Simulation summary

PBEsol gives tetragonal Zn2SnSe4 (space group I-4) (under 6 GPa pressure) (remark: without LO-TO splitting) a highest zone-center phonon of 263 cm⁻¹.
PET-OMat-S (machine-learned potential) predicts that FeNi2Te4 (space group C2/m) (at 5 GPa) (remark: without LO-TO splitting) has a highest zone-center phonon of 227 cm⁻¹.
HISS gives L21 TiCu2Al (+2% equibiaxial strain in (110), other strain components zero) (remark: without LO-TO splitting) a highest zone-center phonon of 290 cm⁻¹.
r2SCAN gives monoclinic NbNiPt (space group C2/c) (+3% equibiaxial strain in (001)) (remark: without LO-TO splitting) a highest zone-center phonon of 268 cm⁻¹.
r2SCAN gives trigonal PbSi2CGe2 (space group P3m1) (remark: without LO-TO splitting) a highest zone-center phonon of 736 cm⁻¹.
PBEsol predicts that orthorhombic Ba5OSe4 (space group Immm) (remark: without LO-TO splitting) has a highest zone-center phonon of 225 cm⁻¹.
When MoO2 (monoclinic, P21/c) is measured, the highest zone-centre phonon is 740 cm⁻¹ (film, Raman spectroscopy). r2SCAN predicts that MoO2 (space group P42/mnm) (on the lattice of VO2) (remark: without LO-TO splitting) has a highest zone-center phonon of 900 cm⁻¹.
PET-MAD-S 1.6 (machine-learned potential) predicts that monoclinic MgSnZn2Te4 (space group C2/m) (fixed CdSnZn2Te4 cell) (remark: without LO-TO splitting) has a highest zone-center phonon of 198 cm⁻¹.